First-principles data

r2SCAN run on TiNi2B4 in Immm finished: atomic volume = 8.2 A^3/atom
r2SCAN run on Ti4V3Ni5 intermetallic in Amm2, No. 38 finished: maximum spin moment within an atomic sphere = 0.89 μB
r2SCAN+rVV10 run on Ac2NSBr in C2/m, No. 12 finished: DOS effective mass m_d* of the conduction band = 0.53 m_0, conduction band effective density of states N_c at room temperature = 9.6e+18 per cm³, ΔE to next CB = 1.06 eV, effective mass of holes = 2.1 m_0, hole density-of-states effective mass = 5.2 m_0, valence band effective density of states N_v at room temperature = 3e+20 per cm³
r2SCAN run on NiPd4Pt intermetallic in P2/m, No. 10 finished: number of electrons in occupied 3d states per Ni atom = 8.6, centroid of the occupied Ni 3d PDOS (E_F = 0) = -2.44 eV, number of electrons in occupied 4d states per Pd atom = 9.3, centroid of the occupied Pd 4d PDOS (E_F = 0) = -2.77 eV, number of electrons in occupied 5d states per Pt atom = 9.0, centroid of the occupied Pt 5d PDOS (E_F = 0) = -3.24 eV
HSE06 run on SrSeF6 in Fm-3m, No. 225 finished: computed energy gap = 5.94 eV
r2SCAN run on Mg3NiCu2 in Cmmm finished: shortest Mg–Ni distance = 2.62 Å, shortest Mg–Cu distance = 2.67 Å
r2SCAN run on HfTi3Se (hafnium titanium selenide) in Pnma, No. 62 finished: average Bader volume of Hf = 20.7 Å3, average Bader volume of Ti = 15.2 Å3, average Bader volume of Se = 21.8 Å3
r2SCAN run on La8FeAg2 intermetallic in C2/m, No. 12 finished: atomic volume = 31.2 A^3/atom
r2SCAN run on SnSiF6 in Fm-3m, No. 225 finished: r2SCAN E_g w/o SOC = 5.32 eV
r2SCAN run on CdZnSi2P4 in I-4, No. 82 finished: EFG tensor eigenvalue V_zz for Cd = 3.38 ×10²¹ V/m², cadmium electric field gradient (EFG) asymmetry parameter = 0.00, EFG tensor eigenvalue V_zz for Zn = 2.62 ×10²¹ V/m², zinc electric field gradient (EFG) asymmetry parameter = 0.00, absolute value of the nuclear quadrupole coupling constant of zinc = 7.74 MHz, highest ν_NQR(Zn) = 2.32 MHz
r2SCAN run on LaYIrO6 (lanthanum yttrium iridium oxide) in P-31c, No. 163 finished: atomic volume = 14.7 A^3/atom
r2SCAN+rVV10 run on La4PTe3 in Cmmm, No. 65 finished: unscreened plasma frequency = 2.73 eV, rms Fermi velocity ⟨v_F²⟩^(1/2) = 4.32 ×10⁵ m/s, λ × ρ_0 = 30.4 ×10⁻¹⁶ Ω m², ω_p,min = 2.49 eV, ħω_p (max) = 2.86 eV, product of bulk resistivity and mean free path (ρ_0λ) along the optimal axis = 28.3 ×10⁻¹⁶ Ω m²
HSE06 run on Fe2ScTiO6 in R3 finished: computed direct gap E_g^dir = 2.55 eV
r2SCAN+rVV10 run on chlorine (Cl) in Cmce, No. 64 finished: E_form = -0.21 eV atom⁻¹
r2SCAN run on CsRb2HgF5 (cesium rubidium mercury fluoride) in I4/mcm, No. 140 finished: average Bader volume of Cs = 35.3 Å3, average Bader volume of Rb = 24.6 Å3, average Bader volume of Hg = 22.1 Å3, average Bader volume of F = 17.1 Å3
r2SCAN run on C15b ZrNi5 finished: density of states at the Fermi level = 0.68 per eV per atom
r2SCAN run on Y2Pd9Zn intermetallic in P4/mmm, No. 123 finished: EFG tensor eigenvalue V_zz for Zn = -0.42 ×10²¹ V/m², zinc electric field gradient (EFG) asymmetry parameter = 0.00, absolute value of the nuclear quadrupole coupling constant of zinc = 1.25 MHz, highest ν_NQR(Zn) = 0.374 MHz
r2SCAN shifted to the HSE06 gap run on Ti2Pt2GaBi intermetallic in I-42d, No. 122 finished: refractive index in the long-wavelength limit = 4.35, high-frequency dielectric constant ε_∞ = 18.9, refractive index n (λ = 589 nm) = 6.69, static electronic birefringence = 0.005, refractive-index anisotropy at 589 nm = 0.394, lowest photon energy with direct absorption coefficient α_dir ≥ 1 μm⁻¹ = 1.56 eV
r2SCAN run on Ca4Cu2Ag5 intermetallic in P2/m, No. 10 finished: Cu–Cu nearest-neighbor distance = 2.36 Å, shortest Cu–Ag distance = 2.59 Å, Ag–Ag nearest-neighbor distance = 2.83 Å, shortest Ca–Cu distance = 3.04 Å
r2SCAN run on MnPd2As in Fm-3m (remark: elastically unstable) finished: crystallographic density D_x = 9.30 g/cm3
r2SCAN run on EuGe2O5 in C2/c, No. 15 finished: number of electrons in occupied 4p states per Ge atom = 1.0, centroid of the occupied Ge 4p PDOS (E_F = 0) = -8.35 eV, number of electrons in occupied 2p states per O atom = 4.8, centroid of the occupied O 2p PDOS (E_F = 0) = -6.34 eV
r2SCAN shifted to the HSE06 gap run on DyYO2(CN2) in P3m1, No. 156 (remark: 4f levels left out) finished: lowest photon energy with direct absorption coefficient α_dir ≥ 1 μm⁻¹ = 5.96 eV, computed optical absorption onset relative to E_g = 0.76 eV, lowest photon energy with direct absorption coefficient α_dir ≥ 10 μm⁻¹ = 6.28 eV, 589 nm absorption coefficient due to k-conserving transitions = 0.00 per μm, ideal solar cell efficiency η (thickness L = 0.5 μm, direct absorption) = 0.0 %
r2SCAN+rVV10 run on NaSbPo2 in C2/c, No. 15 finished: interband imaginary permittivity ε″ at 0.5 eV = 11, interband imaginary permittivity ε″ at 0.75 eV = 9.9, interband imaginary permittivity ε″ at 1 eV = 9.9, interband imaginary permittivity ε″ at 1.25 eV = 13, interband imaginary permittivity ε″ at 1.5 eV = 17, interband imaginary permittivity ε″ at 2 eV = 31
r2SCAN+rVV10 run on Ag5BiTe6 (silver bismuth telluride) in C2/m, No. 12 finished: unscreened plasma frequency = 4.42 eV, rms Fermi velocity ⟨v_F²⟩^(1/2) = 6.15 ×10⁵ m/s, λ × ρ_0 = 16.3 ×10⁻¹⁶ Ω m², ω_p,min = 4.24 eV, ħω_p (max) = 4.61 eV, product of bulk resistivity and mean free path (ρ_0λ) along the optimal axis = 15.3 ×10⁻¹⁶ Ω m²
r2SCAN+rVV10 run on Sn2SiS4 in P21/c finished: elastic stiffness C46 = 1.5 GPa
r2SCAN+rVV10 run on AgHgSeCl in Pbam, No. 55 finished: E_form = -0.47 eV atom⁻¹
r2SCAN run on La5ScAg4 intermetallic in P4/mmm, No. 123 finished: density of states at the Fermi level = 0.90 per eV per atom
r2SCAN+rVV10 run on Sr3Mg2As4 (strontium magnesium arsenide) in C2/m, No. 12 finished: EFG tensor eigenvalue V_zz for Mg = -0.61 ×10²¹ V/m², magnesium electric field gradient (EFG) asymmetry parameter = 0.79, absolute value of the nuclear quadrupole coupling constant of magnesium = 2.94 MHz, highest ν_NQR(Mg) = 0.805 MHz
r2SCAN+rVV10 run on C9H7Br2NO2 in Cc, No. 9 finished: atomic volume = 11.4 A^3/atom; vs observed: volume 11.96 Å³/atom (213 K, diffraction)
r2SCAN run on LiEuTiO4 in Pbcm finished: net magnetization = 0.86 μ_B/atom
r2SCAN run on YAgAuZn in F-43m finished: DOS at E_F with SOC = 0.59 per eV per atom
r2SCAN shifted to the HSE06 gap run on Yb2SiS4 in P21/m finished: refractive index at 589 nm for light polarized along b = 2.65, refractive index at 589 nm nearly normal to the bc plane = 2.84, n at 589 nm along the indicatrix axis 4° from the crystallographic c axis = 3.34